Computed values

r2SCAN meta-GGA predicts that AsBaO6Sb in P312, No. 149 has an electron band mass of 0.45 m_e. DFT (PBEsol) predicts that As3BIn4P2 in R3m, No. 160 has a c33 of 141.3 GPa, a c44 of 28.17 GPa, a Poisson's ratio νH in the Hill approximation of 0.313, a hardness (Vickers, empirical estimate) of 4.251 GPa, a polycrystalline P-wave velocity of 4.462 km s⁻¹ and an aggregate shear-wave velocity VS of 2.327 km s⁻¹. DFT (PBEsol) gives HfSiTa in P4/nmm, No. 129 an E_f of -0.7 eV per atom. r2SCAN meta-GGA predicts that orthorhombic-II HfO2 (-2% uniaxial strain parallel to [010]) has an ε(0) of 26. When unstrained HfO2 (phase not stated) is measured, the static permittivity is 25 (298 K). PBEsol+D3 gives Ga2Mg2S3Te2 in P-3m1, No. 164 an electron band mass of 0.29 m_e. DFT (PBEsol) predicts that Ca3Ga2O6 in I4/mmm, No. 139 (at 6 GPa) has an ε(0) of 36. WC predicts that BaCoF6 in R-3m, No. 166 has a total magnetic moment per atom of 0.1 Bohr magnetons per atom. PET-OMat-S (machine-learned potential) gives CuFeSb in P4/nmm (remark: without LO-TO splitting) an ω_max(Γ) of 237 cm^-1. r2SCAN meta-GGA predicts that GaN in R3m, No. 160 (+0.8% (0001) biaxial strain) has a unit-cell edge length a of 3.207 Å, a unit-cell edge length c of 38.79 Å, a D_calc of 6.038 g cm⁻³, an avg. NN distance rNN of 1.952 Å, a min. Ga–1NN distance of 1.950 Å and a longest Ga bond length in the first coordination shell of 1.958 Å. When unstrained GaN (wurtzite, P63mc) is measured, the density is 6.09 g/cm³ (300 K). r2SCAN meta-GGA gives K2AgPO4 in I-42m a mean atomic volume of 17 Å³/atom. rSCAN predicts that HfNbZn2 in Fm-3m, No. 225 has a mean atomic volume of 17 Å³/atom. r2SCAN meta-GGA gives ordered Sr0.5Ca0.5PtGa in P-3m1, No. 164 an E_f of -0.9 eV per atom. SOGGA predicts that Ti2Cr in Cmcm (-1.5% biaxial strain in the (001) plane, other dimensions held) has an average DOS within approximately ±0.2 eV of the Fermi level of 1.385 states/eV per atom, a total energy per atom referenced to zero strain of 6.793 meV/atom and a ⟨σ∥⟩ (tension positive) of -5.109 GPa. DFT (PBEsol) gives W4Nb3Mo in Cm (+0.75% biaxial strain in the (001) plane) an average DOS within approximately ±0.2 eV of the Fermi level of 0.472 states/eV per atom, a total energy per atom referenced to zero strain of 2.308 meV/atom and a ⟨σ∥⟩ (tension positive) of 3.051 GPa. HSE06 hybrid DFT gives ordered SnHg0.5Zn1.5Te3 in P3m1, No. 156 a mean atomic volume of 35 Å³/atom. PET-OMAD-S+D3(BJ) (machine-learned potential) gives Mg2Cd3S5 in Imm2 an E_f of -1.0 eV per atom. DFT (PBEsol) predicts that Cu2In in Cmcm (+1.5% biaxial strain in the (001) plane) has a mean atomic volume of 15 Å³/atom. HSE06 hybrid DFT gives Ti8Mo2NiPt in I4/mmm (+1.5% biaxial strain in the (100) plane) an average DOS within approximately ±0.4 eV of the Fermi level of 0.980 states/eV per atom, a total energy per atom referenced to zero strain of 4.227 meV/atom and a ⟨σ∥⟩ (tension positive) of 2.248 GPa. HSE06 hybrid DFT gives Mg2LaZnP3 in P63/mmc a Debye temperature from elastic constants of 388.4 K. GFN1-xTB (tight binding) predicts that Bi3SbSe2Te4 in R3m, No. 160 (-0.75% uniaxial strain parallel to [1-100]) has a total energy per atom referenced to zero strain of 0.234 meV/atom and a uniaxial stress σ (positive in tension) of -0.342 GPa. PET-MAD-S 1.6 (machine-learned potential) gives Mg5ZnO6 in P4/mmm (at 3 GPa) a mean atomic volume of 9 Å³/atom. DFT (PBEsol) gives AgCaLaSeTe2 in Cmcm, No. 63 a direction-averaged hole mass mh (harmonic mean) of 0.495 m_e, a polycrystalline shear modulus in the Voigt-Reuss-Hill approximation of 20.57 GPa, an E_VRH of 53.73 GPa, a Poisson's ratio νH in the Hill approximation of 0.306 and a polycrystalline P-wave velocity of 3.465 km s⁻¹. r2SCAN+D3(BJ)+SOC predicts that Nb4InB2P in P-6m2 has a mean atomic volume of 15 Å³/atom. PET-OMat-S (machine-learned potential) gives Mo2RhNi in I4/mmm a mean atomic volume of 14 Å³/atom. HSE06 hybrid DFT gives O2SeY2 in P-3m1, No. 164 a computed band-gap energy of 3.2 eV. HSE06 hybrid DFT gives PtRhVW in Pmmm, No. 47 a bulk modulus B of 303 GPa. r2SCAN+SOC predicts that Ga3La in Pmmn, No. 59 has an E_f of -0.6 eV per atom. r2SCAN meta-GGA predicts that Ba3Lu4O9 in R3, No. 146 (ε_biax = +2.4% in the (10-10) plane, all other strains zero) has a computed smallest direct gap of 3.831 eV. Experiment gives unstrained Ba3Lu4O9 (R3) a band gap of 5.64 eV (powder, diffuse reflectance). DFT (PBEsol) predicts that FeRh2Sc3 in P4/mmm, No. 123 (remark: without LO-TO splitting) has an ω_max(Γ) of 298 cm^-1. DFT (PBEsol) predicts that LaLuO6Y2 in P3m1, No. 156 (remark: without LO-TO splitting) has an ω_max(Γ) of 547 cm^-1. HISS gives Mo2V in I4/mmm, No. 139 a mean atomic volume of 14 Å³/atom. MS0 predicts that CuSnO3 in Pmma (remark: doubtful: it includes the strain energy of another functional's geometry) has an E_f of -1.2 eV per atom.